B19 WIr (Pmma): calculated and measured properties

Volume. Calculations give 15.24 Å³/atom with optB88-vdW, 15.24 Å³/atom with CHGNet 0.3.0 (machine-learned potential), 14.71 Å³/atom with PBEsol, 14.87 Å³/atom with r²SCAN, 15.22 Å³/atom with SevenNet-l3i5 (machine-learned potential), 14.49 Å³/atom with LDA, 14.88 Å³/atom with r²SCAN+rVV10, 15.21 Å³/atom with SevenNet-0 (machine-learned potential), 15.15 Å³/atom with PBE, 14.62 Å³/atom with MS1, 14.72 Å³/atom with HSE06, 14.87 Å³/atom with r²SCAN+SOC, 15.57 Å³/atom with rVV10 and 15.19 Å³/atom with PET-OMat-S (machine-learned potential). Measurements give 14.78 Å³/atom (diffraction).